First-principles data

Q: What does GGA-PBEsol give for beta-lithium antimonide (+0.8% isotropic strain within the (001) plane)?
A: The hole mass (harmonic mean over directions) is 0.278 m_e, the energy relative to the unstrained cell is 0.345 meV/atom and the mean in-plane stress, positive in tension is 0.412 GPa.

Task: estimate the PW91 result for antifluorite Rb2S in Fm-3m (remark: doubtful).
Answer: hole mass (harmonic mean over directions) 2.721 m_e

Q: What does r²SCAN give for C2SiZr in P3m1 (uniaxial strain ∥ [11-20]: +2.4%) (remark: doubtful)?
A: The hole mass (harmonic mean over directions) is 0.339 m_e.

Task: estimate the GGA-PBEsol result for wurtzite ZnS in P63mc (-3% uniaxial strain along [0001], other dimensions held).
Answer: hole mass (harmonic mean over directions) 0.410 m_e, energy relative to the unstrained cell 8.778 meV/atom and uniaxial stress, positive in tension -4.712 GPa
Measurements on unstrained ZnS (P63mc) find a hole mass of 1.4 m_e (along c, top).

Q: What does GGA-PBEsol give for InN2Sc in R3m (remark: doubtful)?
A: The hole mass (harmonic mean over directions) is 0.939 m_e.

Q: What does r2SCAN+D3(BJ) give for wurtzite cadmium telluride?
A: The hole mass (harmonic mean over directions) is 0.250 m_e.
As measured, CdTe (zincblende, F-43m) has a hole mass of 0.75 m_e (300 K).

Task: estimate the PBEsol+D3(BJ) result for 3C-silicon carbide in F-43m (-2.4% isotropic strain within the (001) plane) (remark: doubtful).
Answer: hole mass (harmonic mean over directions) 0.508 m_e
In experiments on unstrained SiC (3C, F-43m), the hole mass is 0.45 m_e.

Q: What does GGA-PBEsol give for zinc-blende gallium phosphide in F-43m (-2.25% isotropic strain within the (001) plane)?
A: The hole mass (harmonic mean over directions) is 0.212 m_e, the energy relative to the unstrained cell is 9.774 meV/atom and the mean in-plane stress, positive in tension is -3.447 GPa.
Experimentally, unstrained GaP (F-43m) has a hole mass of 0.6 m_e (weighted average).

Q: What does mBJ give for BGaP2 in P-4m2?
A: The hole mass (harmonic mean over directions) is 0.305 m_e.

Task: estimate the WC result for Cd2HgS3 in P3m1.
Answer: hole mass (harmonic mean over directions) 0.126 m_e

Task: estimate the GLLB-SC result for barium antimonate in P-31m (cell parameters taken from SrSb2O6) (remark: doubtful).
Answer: hole mass (harmonic mean over directions) 1.799 m_e

Task: estimate the rVV10 result for BeLiPS4 in I-4.
Answer: hole mass (harmonic mean over directions) 1.145 m_e

Task: estimate the GGA-PBEsol result for lithium niobite in P63/mmc (16 GPa).
Answer: hole mass (harmonic mean over directions) 0.595 m_e

Task: estimate the GGA-PBE result for antifluorite sodium sulfide (2 GPa) (remark: doubtful).
Answer: hole mass (harmonic mean over directions) 0.987 m_e

Task: estimate the GGA-PBEsol result for BAlN2 in P3m1.
Answer: hole mass (harmonic mean over directions) 0.834 m_e

Q: What does GLLB-SC give for rock-salt rubidium iodide (4 GPa)?
A: The hole mass (harmonic mean over directions) is 0.889 m_e.

Task: estimate the LAK result for hexagonal lanthanum oxysulfide (+2.4% isotropic strain within the (0001) plane).
Answer: hole mass (harmonic mean over directions) 2.174 m_e, energy relative to the unstrained cell 11.39 meV/atom and mean in-plane stress, positive in tension 3.653 GPa

Q: What does PBE+D3(BJ) give for Li3As in P63/mmc?
A: The hole mass (harmonic mean over directions) is 0.507 m_e.

Q: What does PBE+D3(BJ) give for Al2AsSb in P-4m2 (+1.5% (001) biaxial strain, out-of-plane dimension fixed)?
A: The hole mass (harmonic mean over directions) is 0.179 m_e, the energy relative to the unstrained cell is 4.841 meV/atom and the mean in-plane stress, positive in tension is 1.969 GPa.

Q: What does vdW-DF-C09 give for N2Sr2Zn in I4/mmm (remark: doubtful)?
A: The hole mass (harmonic mean over directions) is 0.725 m_e.

Task: estimate the WC result for cristobalite-type boron phosphate in I-4 (remark: doubtful).
Answer: hole mass (harmonic mean over directions) 3.732 m_e

Q: What does SCAN give for GePtZr in F-43m?
A: The hole mass (harmonic mean over directions) is 0.375 m_e, the shear modulus (Hill average) is 76.10 GPa, the Young's modulus (Hill average) is 197.8 GPa, the elastic constant C11 is 249.9 GPa and the elastic constant C12 is 122.2 GPa.

Q: What does GGA-PBEsol give for MgGeN2 in I-42d?
A: The hole mass (harmonic mean over directions) is 0.535 m_e, the shear modulus (Hill average) is 79.40 GPa, the Young's modulus (Hill average) is 203.9 GPa, the elastic constant C11 is 246.6 GPa and the elastic constant C12 is 101.8 GPa.

Q: What does GGA-PBEsol give for AlN2Sc in R3m (cell parameters taken from GaAlN2) (remark: doubtful)?
A: The hole mass (harmonic mean over directions) is 3.287 m_e.

Task: estimate the GLLB-SC result for tetragonal lithium indium oxide.
Answer: hole mass (harmonic mean over directions) 0.976 m_e

Task: estimate the GGA-PBEsol result for AlSb in F-43m (+5.4% shear strain between [001] and [110]).
Answer: hole mass (harmonic mean over directions) 0.176 m_e, shear modulus (Hill average) 29.09 GPa, Young's modulus (Hill average) 73.85 GPa, energy relative to the unstrained cell 9.888 meV/atom and shear stress 2.012 GPa
As measured, unstrained AlSb (F-43m) has a shear modulus of 31.9 GPa and a Young's modulus of 83 GPa (polycrystal, 298 K). As measured, unstrained AlSb (zincblende, F-43m) has a hole mass of 0.4 m_e (300 K).

Q: What does PBE+SOC give for AlInP2 in P3m1 (+1.6% (0001) biaxial strain, out-of-plane dimension fixed)?
A: The hole mass (harmonic mean over directions) is 0.328 m_e.

Q: What does r2SCAN+D3(BJ) give for CaCd2P2 in P-3m1?
A: The hole mass (harmonic mean over directions) is 0.220 m_e.

Task: estimate the r²SCAN result for cesium silver antimony chloride double perovskite in Fm-3m (4 GPa).
Answer: hole mass (harmonic mean over directions) 0.338 m_e

Q: What does WC give for cubic zinc selenide?
A: The hole mass (harmonic mean over directions) is 0.211 m_e.
Experiment gives ZnSe (F-43m) a hole mass of 0.6 m_e (zincblende).

Task: estimate the GGA-PBEsol result for rock-salt BaTe in Fm-3m (-1% biaxial strain in the (001) plane).
Answer: hole mass (harmonic mean over directions) 0.347 m_e, shear modulus (Hill average) 18.61 GPa, Young's modulus (Hill average) 47.39 GPa, energy relative to the unstrained cell 2.745 meV/atom and mean in-plane stress, positive in tension -0.925 GPa

Q: What does GGA-PBE give for InN2Y in P3m1 (remark: doubtful)?
A: The hole mass (harmonic mean over directions) is 1.713 m_e.